Within LDA, a nanosheet of GeScSbTe4 (remark: doubtful: the gap is so narrow that the bands may be crossed or inverted) is found to have a calculated smallest direct gap of 0.240 eV. Within PBE, MoW3O12 (P4, tetragonal) (-1% strain applied along the [001] axis) is found to have a calculated smallest direct gap of 0.444 eV. Zn5Hg3S8 (P3m1, trigonal) (+3% biaxial strain parallel to (0001)) was studied in PW91, where its calculated smallest direct gap equals 0.540 eV. As measured, WMoS2Se2 (alloy, P63/mmc) has an optical gap of 1.74 eV (nanostructure, UV-Vis absorbance). Within HSE06@PBE, WMoS2Se2 (Pm) is found to have a calculated smallest direct gap of 1.589 eV. YF3 (yttrium(III) fluoride) (Pnma, orthorhombic) was studied in HSE06@PBE, where its calculated smallest direct gap equals 10.04 eV. Within GW (G0W0@PBE), GaB2N2P (P3m1) is found to have a calculated smallest direct gap of 1.919 eV. CdInGaTe4 (P222) was studied in r2SCAN, where its calculated smallest direct gap equals 1.002 eV. Within PBEsol, ZrHf3O8 (P1, triclinic) is found to have a calculated smallest direct gap of 4.289 eV.